With vdW-DF-cx, we obtain for the (110) intermetallic PtNiZn₂ surface [Pmmm] (8.6 Å thick film) a theoretical band gap of 0.00 eV.
With HSE03, we obtain for the (101̄1) ilmenite NiTiO₃ surface [R3̄] (8.4 Å thick film) a theoretical band gap of 3.30 eV.
With DFT-PBE, we obtain for a (010) slab of MgMnS₂ (magnesium manganese sulfide) [Cm] (7.3 Å thick film) (remark: not the ground state) a theoretical band gap of 0.59 eV.
Calculations on 4H-SnS₂ with PBE+D3(BJ) yield a theoretical band gap of 1.08 eV. In experiments on it, the band gap is 2.22 eV (4-layer polytype, optical absorption).
Calculations on PbSi2N4 [Pm] with GFN1-xTB (tight binding) yield a theoretical band gap of 0.79 eV.
Calculations on MgCdTe₂ (magnesium cadmium telluride) [P3m1] with GLLB-SC yield a theoretical band gap of 2.32 eV.
With PBE+D3(BJ), we obtain for a (100) slab of AgInSe₂ (silver indium selenide) [P4/nmm] (7.9 Å thick film) a theoretical band gap of 0.16 eV. In the lab, bulk AgInSe2 (I-42d) shows a band gap of 1.2 eV.
With HSE06@PBE, we obtain for SnPtSSe₃ [Pm] a theoretical band gap of 0.58 eV.
Calculations on SnHfGeSiO8 [Pm] with r²SCAN+rVV10 yield a theoretical band gap of 2.68 eV.
With HSE06@PBE, we obtain for WMoTe₄ (tungsten molybdenum telluride) [Cm] a theoretical band gap of 1.05 eV.
Calculations on Si₃As₄ [P4̄3m] with r²SCAN0 yield a theoretical band gap of 1.81 eV.
Calculations on the (100) intermetallic CaAg surface [Cmcm] (4.1 Å thick film) with DFT-PBE yield a theoretical band gap of 0.00 eV.
With PBE+D3, we obtain for hexagonal Na₃Sb a theoretical band gap of 0.49 eV. When Na3Sb (P63/mmc) is measured, the band gap is 1.1 eV (α).
With DFT-PBEsol, we obtain for Cu₂In₂HfSnO₈ [Imm2] a theoretical band gap of 0.00 eV.
Calculations on a 2D sheet of ZrSSe [P3m1] (1L) with DFT (LDA) yield a theoretical band gap of 0.53 eV. Experiment gives ZrSSe (P-3m1) a band gap of 1.46 eV (single crystal, n-type, approximate).
With HSE06@PBE, we obtain for the (11-20) surface of w-BN [P63mc] (5.1 Å film) a theoretical band gap of 5.43 eV. In experiments on bulk BN (h-BN, P63/mmc), the band gap is 5.97 eV (approximate).
Calculations on the (001) tetragonal BaO₂ surface [I4/mmm] (6.8 Å thick film) with DFT-r2SCAN yield a theoretical band gap of 3.00 eV.
With HSE06@PBE, we obtain for WSSe [P3m1] a theoretical band gap of 0.89 eV. In the lab, WSSe (P3m1) shows an optical gap of 1.89 eV (film, 1 layer, 4 K, reflectance contrast and photoluminescence).
Calculations on the (111) cuprite-type Ag₂O surface (10.9 Å thick film) with DFT-PBEsol yield a theoretical band gap of 0.39 eV. Experiment gives Ag2O (Pn-3m) a band gap of 1.46 eV (p-type).
With HSE06@PBE, we obtain for the (112̄0) AlBN₂ surface [P3m1] (7.2 Å thick film) a theoretical band gap of 3.63 eV.
Calculations on PdPtSe₂S₂ [P1̄] with DFT-HSE06 yield a theoretical band gap of 1.29 eV.
With DFT-PBE, we obtain for the (010) ZrWN₂O₂ surface [Pc] (10.2 Å thick film) a theoretical band gap of 2.12 eV.
Calculations on a 2D sheet of orthorhombic GeS [Pnma] (number of layers: 2) with rVV10 yield a theoretical band gap of 1.58 eV. In experiments on GeS (Pnma), the band gap is 1.6 eV (nanostructure, 60 layers, absorption edge).
With PBEsol+D3(BJ), we obtain for CdCl2 [R-3m] a theoretical band gap of 3.26 eV. When it is measured, the band gap is 6.4 eV (single crystal, near-normal-incidence reflectance).
With DFT-r2SCAN, we obtain for the (001) surface of PaC2 [I4/mmm] (6.1 Å film) a theoretical band gap of 0.00 eV.
With DFT-PBE, we obtain for the (112̄0) O3-NaCoO₂ surface [R3̄m] (8.7 Å thick film) (remark: doubtful: so small a gap may close between the k-points) a theoretical band gap of 0.02 eV.
Calculations on a (101) film of PdPt (about 11 Å thick ({111} on the underlying cubic axes)) with WC yield a theoretical band gap of 0.00 eV.
With HSE06@PBE, we obtain for In₃GaSe₄ (indium gallium selenide) [Cm] a theoretical band gap of 0.92 eV.
With DFT-PBE, we obtain for intermetallic Co₅Pd₂ [C2/m] a theoretical band gap of 0.00 eV.
Calculations on PdF₄ (palladium fluoride) [I4₁md] with HSE06@PBE yield a theoretical band gap of 2.82 eV.
Calculations on a (001) film of W2Mo (about 14 Å thick, with Ru for the outermost W) with DFT-r2SCAN yield a theoretical band gap of 0.00 eV.
Calculations on the (11-20) surface of Hg2SeTe [P3m1] (4.4 Å film) with HSEsol yield a theoretical band gap of 2.27 eV.